Simulation summary

Compound; Symmetry; Case; Functional; Result; lab value
C4H6N2S2Ge; Pmmn, #59; -; r²SCAN+D3(BJ); volume 13 A^3/atom; -
Zr4NiGaN2; P-6m2, #187; +0.75% equibiaxial strain in (0001); SOGGA; volume 15 A^3/atom; -
HfPtS3Te; P3m1, #156; +4.5% strain applied along the [0001] axis; r²SCAN+rVV10; "optical absorption threshold at 10 per micron 1.477 eV; optical reflectance for 589 nm light 35.47 %; refractive index n (λ = 589 nm) 3.392; extinction coefficient at 589 nm 1.317; refractive index n (λ = 193 nm) 2.342; extinction coefficient at 193 nm 1.933"; -
In3S4; Cmmm, #65; -; r2SCAN; bulk modulus B0 60 GPa; -
K2CaH4; I4/mmm, #139; -; PBEsol; volume 19 A^3/atom; -
In4GaP4Sb; Imm2; -; r2SCAN; "vt (polycrystal) 2.599 km/s; elastic Debye temperature θD 290.4 K"; -
Xe; Fm-3m, #225; -; PET-OMat-S+D3(BJ) (machine-learned potential); volume 63 A^3/atom; -
TlNa2Bi; Pmmn, #59; -; vdW-DF-cx; calculated direct gap Eg,dir 0.427 eV; -
Cu2TiSeTe2; Cmc21; -1% uniaxial strain along [010]; HSE06; calculated energy gap 0.0 eV; -
Ru2BC; P-6m2, #187; -; PBEsol; "lattice parameter along the a axis 2.870 Å; lattice parameter c 21.92 Å; mass per unit volume 9.554 g cm⁻³; ⟨dNN⟩ 2.133 Å"; -
LaF3; Pmmn, #59; -; mTASK; calculated energy gap 7.9 eV; LaF3 (P-3c1): band gap = 11.2 eV (at an unstated temperature)
C6H18B3Cl6N3Ge3; R3c, #161; -; HSE06+D3(BJ); bulk modulus B0 10 GPa; -
C50H60N4S2; P-1, #2; 2 GPa; PET-OMat-S+D3(BJ) (machine-learned potential); volume 8 A^3/atom; C50H60N4S2 (P-1) at ambient pressure: volume = 9.71 Å³/atom (293 K, diffraction)
Rh2BiAsS2; P21, #4; -; HSE06; formation enthalpy -0.7 eV per atom; -
RbNiO6I; P312, #149; at the lattice parameters of KNiO6I; LC-ωPBE; calculated direct gap Eg,dir 8.555 eV; -
Co3Ni4; C2/m, #12; -; PBEsol; volume 10 A^3/atom; -
C4H4As8; P21/c; -; r2SCAN; volume 19 A^3/atom; -
Cd4ZnHgSe5Te; Cm, #8; -1.5% strain applied along the [001] axis; HSE06; "calculated direct gap Eg,dir 1.024 eV; strain energy Es 0.937 meV atom⁻¹; stress along the uniaxial loading direction (positive for tension) -0.627 GPa"; -
Sn2Zr2S7Se; P3m1; -; mTASK; "hole effective mass (harmonic mean over directions) 0.383 m₀; median of the optical transition energies 6.278 eV"; -
MgLaFe2Sb2; P-3m1; -; PET-OMat-S (machine-learned potential); minimum optical phonon frequency ω_min at the Γ point (imaginary modes negative) 83.53 cm⁻¹; -
KLaTe4; P4/nbm; -; MGGAC; electron band mass 0.61 m₀; -
Sc5Ag4In; P4/mmm; -; LDA; near-Fermi-level density of states (DOS, window half-width ≈ 0.2 eV) 0.893 states/eV per atom; -
ordered Si0.5Ge0.125Sn0.375; P3m1, #156; -1.6% equibiaxial strain in (0001); GFN1-xTB (tight binding); "strain energy Es 4.734 meV atom⁻¹; mean in-plane stress σ∥ (positive = tensile) -1.771 GPa"; -
RuRhNi3Al5; P4mm, #99; -; PBEsol+DMFT; "maximum long-time d-shell magnetic moment in the paramagnetic phase 0.080 μ_B; max. d-shell μ_inst 1.354 μ_B; quasiparticle mass enhancement 1.172"; -